DFT results

crystal, space group, system, method, average volume per atom [Å³ per atom], lab value
4H-stannic sulfide, -, -, PET-OMAD-S+D3(BJ) (machine-learned potential), 21.1, -
ordered Ba0.5Ca0.5Zn0.5Mg0.5, F-43m, -, PBEsol, 31.0, -
IrPtNi2Si2, P4mm, -, HSE06, 12.3, -
Ag2PbBr4, C2/m, "biaxial ε_∥ = +0.75%, (010) plane", HSE06, 34.5, -
ScInZnSe3, Cmcm, "biaxial ε_∥ = +2%, (010) plane", HSE06, 25.8, -
Ga2PbBr6, R3, -, LDA, 30.8, -
Ag2Au2SnPbO4, C2, "biaxial ε_∥ = -1%, (001) plane", PBEsol, 16.5, -
LaCu2BiO2Se2, P4mm, "biaxial ε_∥ = +0.5%, (100) plane", PBEsol, 17.2, -
HfIrCuAl, F-43m, -, r²SCAN+SOC, 15.3, -
Na4Br3F, Pm-3m, -, PBEsol, 23.5, -
SrSi2-type barium silicide, -, "biaxial ε_∥ = -1%, (111) plane", r²SCAN, 25.1, unstrained BaSi2 (P-3m1): volume = 25.20 Å³/atom (diffraction)
ordered Mg0.25Zn0.75GeAs2, P1, -, PET-OMat-S (machine-learned potential), 24.1, -
Ca2Sn3O8, C2/m, P = 15 GPa, r²SCAN, 12.5, -
Ti2NbSi2, P4/mbm, -, SCAN, 15.3, -
Ti2Ta2Ru, I4/mmm, -, mBEEF, 15.9, -
Cs5AgCl4, I4/mmm, -, PBEsol, 42.6, -
ordered Sn0.5Ge0.5O2, Cmmm, "biaxial ε_∥ = -1.5%, (001) plane", r²SCAN, 10.5, -
dicopper telluride, P63/mmc, -, PBEsol, 18.8, -
BaCaSr4In2O2, I4/mmm, -, MACE-MPA-0 (machine-learned potential), 28.7, -
Eu4CdSTe4, R3m, -, PBEsol, 29.7, -
Au2HgGeS2Te2, C2, -, r²SCAN, 29.0, -
Pt2AgGa, Fmmm, -, rev-vdW-DF2, 15.5, -
ordered ZnS0.25Te0.75, R3m, -, PET-OMat-S (machine-learned potential), 27.2, -
Cd2Mg3ZnO6, P1, -, r²SCAN0, 12.9, -
CaPdRuGe2, I-4m2, -, PBEsol, 17.8, -
ordered Ge0.75Si0.25, P-3m1, -, TPSS, 22.7, -
ordered Ga0.5Al0.5BP2, Amm2, -, PBEsol, 15.6, -
ordered ZnSe0.5Te0.5, P-4m2, under uniaxial strain of +1% in the [001] direction, PBEsol, 25.1, -
RuCu2, P-3m1, -, PBEsol, 12.2, -
Ni2Ag3, R-3m, -, PBEsol, 14.2, -
TiNb2Ga, P4/mmm, -, PBEsol, 16.4, -
SrRu2GeAs, I4mm, "biaxial ε_∥ = +2%, (001) plane", LDA, 18.7, -